[HSE] hexagonal CsScI3 (P6_3/mmc, #194): computed band gap E_g = 1.17 eV
[r2SCAN+D4] triclinic Ga2SiBr6 (P-1, #2): V/N = 34.5 Å3/atom
[HSEsol] cubic cadmium telluride (F-43m, #216): computed E_g^dir = 1.49 eV, mass per unit volume = 5.84 g/cm³, energy relative to competing phases = -317 meV atom⁻¹; vs measured: band gap 1.45 eV (cubic), density 5.85 g/cm³ (cubic)
[r²SCAN] NaReO4 (I41/amd): magnetic moment = 0.00 Bohr magnetons per atom
[r2SCAN+U] monoclinic FeV3O8 (Cm, #8): V/N = 11.5 Å3/atom
[r2SCAN+D3] tetragonal silane (SiH4) (I-42m, #121): V/N = 13.2 Å3/atom
[r²SCAN] orthorhombic Ca2AgBiS4 (Cmmm, #65): mass per unit volume = 4.78 g/cm³, energy relative to competing phases = 3 meV atom⁻¹, crystal binding energy relative to isolated atoms = 4.03 eV atom⁻¹
[r2SCAN+U] tetragonal CrGe2O6 (P4_2/mnm, #136) (remark: the magnetic order is undecided): max. atomic moment = 1.75 μB, net magnetization = 0.00 T, ferromagnetic stabilization energy relative to the lowest competing magnetic order = 0.0 meV per magnetic atom
[HSE] Pd3BrCl5 (P-1): computed E_g^dir = 2.07 eV
[r2SCAN+U] K2AgNiF6 (P4/mbm): magnetic moment = 0.00 Bohr magnetons per atom
[r²SCAN] B2O3 (Cc): formation energy = -2.50 eV atom⁻¹; vs measured: B2O3 (phase not stated): formation enthalpy -1263.6 kJ/mol (298 K)
[vdW-DF-cx] Si(BO3)Cl (P-3): mass per unit volume = 1.89 g/cm³, energy relative to competing phases = 40 meV atom⁻¹
[r2SCAN+rVV10] monoclinic Ga(OH)F2 (C2/c, #15): V/N = 9.0 Å3/atom
[r2SCANh] rhombohedral sodium yttrium sulfide (NaYS2) (R-3m, #166): computed band gap E_g = 3.31 eV; vs measured: NaYS2 (R-3m): band gap 4.01 eV (doped, band edge in photoluminescence excitation)
[r2SCAN+rVV10] Pb5S4Br2 (C2/m): magnetic moment = 0.00 Bohr magnetons per atom
[r²SCAN] orthorhombic NiPd3Zn (Cmmm, #65) (remark: the magnetic order is undecided): magnetic moment = 0.28 Bohr magnetons per atom
[r2SCAN+rVV10] trigonal Hf4HgF2 (P-3m1, #164): magnetic moment = 0.00 Bohr magnetons per atom
[HSE] orthorhombic BaCl2 (Pnma): computed E_g^dir = 6.30 eV
[r2SCAN+rVV10] cubic K4BaU3O12 (Im-3m, #229): magnetic moment = 0.00 Bohr magnetons per atom
[r2SCAN+rVV10] CoMnO3(OH) (P21): formation energy = -1.60 eV atom⁻¹
[r²SCAN] tetragonal ZrFe2P2 (I4/mmm, #139): magnetic moment = 0.00 Bohr magnetons per atom
[r²SCAN] monoclinic KNbTe2 (P2_1/m, #11): V/N = 28.7 Å3/atom
[GGA-PBE] rhombohedral Na2Mn3Cl8 (R-3m, #166): max. atomic moment = 4.38 μB, net magnetization = 0.00 T, ferromagnetic stabilization energy relative to the lowest competing magnetic order = -10 meV per magnetic atom
[r2SCAN+rVV10] cubic tungsten trioxide (WO3) (I23, #197): V/N = 12.9 Å3/atom; vs measured: WO3 (P21/c): volume 13.24 Å³/atom (diffraction)
[GGA-PBE] rhombohedral Ag2TiTeO6 (R3, #146): mass per unit volume = 5.90 g/cm³, energy relative to competing phases = -1 meV atom⁻¹, crystal binding energy relative to isolated atoms = 4.44 eV atom⁻¹
[vdW-DF-cx] SbAsP2Se6 (P1), no spin: mass per unit volume = 4.91 g/cm³
[G0W0 with the Bethe-Salpeter equation (from r2SCAN)] CsNaBr2 (P4/mmm) (remark: estimated for the indirect exciton, with the direct one at 5.66 eV): computed E_g^opt (G0W0+BSE) = 5.49 eV
[GGA-PBE] scheelite-type rubidium perrhenate: magnetic moment = 0.00 Bohr magnetons per atom
[HSE] triclinic Li2BeH(NH2)3 (P1, #1): formation energy = -0.51 eV atom⁻¹
[r²SCAN] monoclinic SrLa2O4 (Pm, #6): computed band gap E_g = 4.04 eV
[r2SCAN+U] monoclinic Ca4MnO5 (P2_1/m, #11): mass per unit volume = 3.72 g/cm³, energy relative to competing phases = 16 meV atom⁻¹
[r²SCAN] tetragonal Rb2Ni5Se5 (I4/m, #87) (remark: the magnetic order is undecided): max. atomic moment = 0.95 μB, net magnetization = 0.26 T, abs((N_↑ − N_↓)/(N_↑ + N_↓)) at E_F = 45 %, ferromagnetic stabilization energy relative to the lowest competing magnetic order = 2 meV per magnetic atom